* CaThN$_{2}$ (No. 141): hybrid DFT (HSE06) calculated least direct gap 1.93 eV
* Cs2ZnO2 (I4/mmm): r²SCAN+rVV10 calculated least direct gap 2.59 eV
* strontium metasilicate (SrSiO$_{3}$) (No. 221): hybrid DFT (HSE06) calculated least direct gap 5.52 eV
* NdAsO4 (P6222): DFT (r2SCAN) (remark: 4f levels left out) calculated least direct gap 5.01 eV
* ilmenite-type zinc metastannate: DFT (r2SCAN) calculated least direct gap 2.27 eV; vs experiment: optical gap = 3.7 eV (at an unstated temperature, by optical absorption)
* 12R-lead iodide: hybrid DFT (HSE06) calculated least direct gap 2.94 eV; vs experiment: PbI2 (P-3m1): band gap = 2.3 eV
* SrMnO4(NO3) (R3m): hybrid DFT (HSE06) calculated least direct gap 3.31 eV
* NaMg4V3O12 (I-42d): hybrid DFT (HSE06) calculated least direct gap 5.03 eV